According to r²SCAN+D4, NiTa$_2$O$_6$ in P4$_2$/mnm has a theoretical least direct gap of 2.78 eV. According to r²SCAN+rVV10, half-Heusler HfPdSn has a theoretical least direct gap of 1.55 eV. At the HSE06 with spin-orbit coupling level, spinel ZnGa2O4 in Fd-3m (on the r2SCAN structure) shows a theoretical least direct gap of 4.60 eV. At the revPBE level, MnPS$_3$ in C2/m (remark: it relaxed far from the starting structure) shows a theoretical least direct gap of 1.54 eV. Experiment gives MnPS3 (C2/m) a band gap of 3.0 eV.